Calculated properties

Task: estimate the r2SCAN+rVV10 result for Ag2NiF4 (I4/mmm, no. 139).
Answer: magnetization M 0.00 Bohr magnetons per atom

Q: What does r²SCAN give for PmRu2P2 (I4/mmm)?
A: The formation energy from the elements is -1.13 eV/atom.

Task: estimate the HSE06 result for wurtzite InP.
Answer: computed band gap 1.48 eV
Experiment gives InP (P63mc) a band gap of 1.42 eV (nanostructure, 300 K, photoluminescence).

Q: What does r²SCAN give for Th2Fe11Co6 (R-3m)?
A: The largest local moment is 2.96 μ_B, the magnetization is 1.69 T, the abs(P(EF)) is 41 % and the FM stabilisation energy against the most favourable competing order is 132 meV per magnetic atom.

Q: What does GGA-PBE give for Y2MgMnO6 (P21/c, no. 14)?
A: The volume is 11.1 Å³ per atom.

Q: What does r2SCAN+rVV10 give for ordered NiSe1.5S0.5 (R-3, no. 148)?
A: The volume is 17.4 Å³ per atom.

Q: What does r²SCAN give for Rb2NiP2 (Immm, no. 71) (remark: the magnetic order is undecided)?
A: The magnetization M is 0.20 Bohr magnetons per atom.

Task: estimate the r2SCAN+U result for NaBa2Fe3O9 (P63/mmc, no. 194).
Answer: volume 12.2 Å³ per atom

Task: estimate the DD-r2SCANH with spin-orbit coupling result for Sr3SiO3 (I-42m, no. 121).
Answer: minimum direct energy gap less the fundamental gap with the dielectric-dependent hybrid DD-r²SCANH 0.00 eV

Task: estimate the HSE06 result for K3WN3 (C2/m, no. 12).
Answer: computed band gap 2.14 eV

Q: What does PBE0 give for CsRb2F6 (P-3m1, no. 164)?
A: The computed band gap is 4.93 eV.

Q: What does r2SCAN+U give for Rb2GaTiCl6 (C2/m)?
A: The volume is 32.4 Å³ per atom.